Computed values

1. O12TaYb6 (space group No. 148): MACE-MPA-0 (machine-learned potential) (remark: doubtful: this method may have relaxed the cell to another structure than the given one) bulk modulus B 81 GPa
2. O4SiTi (space group No. 88), +4.5% uniaxial strain along [110]: PBEsol atomic volume 8.9 A^3/atom
3. Pt2S8SnV (space group No. 156): HSE06+D3(BJ) calculated Eg 0.00 eV
4. BiCa2Cu2Sb (space group No. 115): HISS+SOC density of states within about 0.4 eV of the Fermi energy 0.035 states/eV per atom
5. Co4Ir3Ru (space group No. 12), spins parallel: PBEsol atomic volume 12.3 A^3/atom
6. Br3CsPb (space group No. 127): optB86b-vdW hole effective mass mh* harmonically averaged over directions 0.234 m_e; vs measured: Br3CsPb (Pnma): hole mass 0.26 m_e (angle-resolved photoelectron spectroscopy)
7. BiGa2Sr2 (space group No. 65), +2% biaxial strain in the (001) plane: HSE06 atomic volume 30.2 A^3/atom
8. ordered In0.4Al0.6P (space group No. 160): PBEsol atomic volume 22.3 A^3/atom
9. AsLaPt2 (space group No. 122): OFR2 formation energy per atom -0.82 eV atom⁻¹
10. SSc6Te2 (space group No. 12): PET-OMat-S (machine-learned potential) atomic volume 22.3 A^3/atom
11. CdHgSTe (space group No. 160): rev-vdW-DF2 atomic volume 31.3 A^3/atom
12. C30H12O4 (space group P-1), at 6 GPa: r²SCAN+D3(BJ) atomic volume 7.8 A^3/atom; vs measured: C30H12O4 (P-1) at ambient pressure: volume 9.88 Å³/atom (298 K, diffraction)
13. CsEuTe2 (space group No. 194), +1.2% uniaxial strain along [0001]: v2-sregTM net spin moment 1.51 Bohr magnetons per atom
14. β-GaSe (space group P63/mmc), +1% uniaxial strain along [0001]: TASK photon energy at which the absorption coefficient reaches 10 μm⁻¹ 3.882 eV, optical reflectivity at a wavelength of 589 nm 19.60 %, 589 nm refractive index 2.589, imaginary part of the refractive index at 589 nm 0.000, 193 nm refractive index 1.832, imaginary part of the refractive index at 193 nm 1.853; vs measured: unstrained GaSe (phase not stated): refractive index 3 (at 514 nm)
15. Al2C3Ti5 MAX phase: MACE-MPA-0 (machine-learned potential) atomic volume 13.2 A^3/atom
16. HfSe3Sr (space group No. 38), on the lattice of BaHfSe3: PBEsol optical transition energy (median) 2.869 eV
17. AlGdH6 (space group No. 166): r2SCAN formation energy per atom -0.36 eV atom⁻¹
18. AlCr2O6Sc (space group No. 146): r2SCAN elastic Debye temperature θD 780.3 K
19. Au3Ca4Sb (space group No. 139): BEEF-vdW formation energy per atom -0.85 eV atom⁻¹
20. In2RuAlO6 (space group R-3): HSE06 net spin moment 0.10 Bohr magnetons per atom
21. CGe (space group No. 187): LDA (remark: doubtful: it includes the strain energy of another functional's geometry) formation energy per atom 1.62 eV atom⁻¹
22. CaN3Ru (space group No. 63): OFR2 (remark: doubtful: it includes the strain energy of another functional's geometry) formation energy per atom -0.31 eV atom⁻¹
23. As2CaGeO8 (space group No. 12): r2SCAN Voigt–Reuss–Hill shear modulus 54.26 GPa, VRH Young's modulus 132.2 GPa, Hill-averaged Poisson ratio 0.218, polycrystalline P-wave velocity 5.890 km/s, vt (polycrystal) 3.537 km/s
24. BiIn2Pd4SbZr4 (space group No. 82), +1% biaxial strain in the (001) plane: PET-OMAD-S (machine-learned potential) elastic strain energy 2.327 meV per atom, mean biaxial stress (tension positive) 1.742 GPa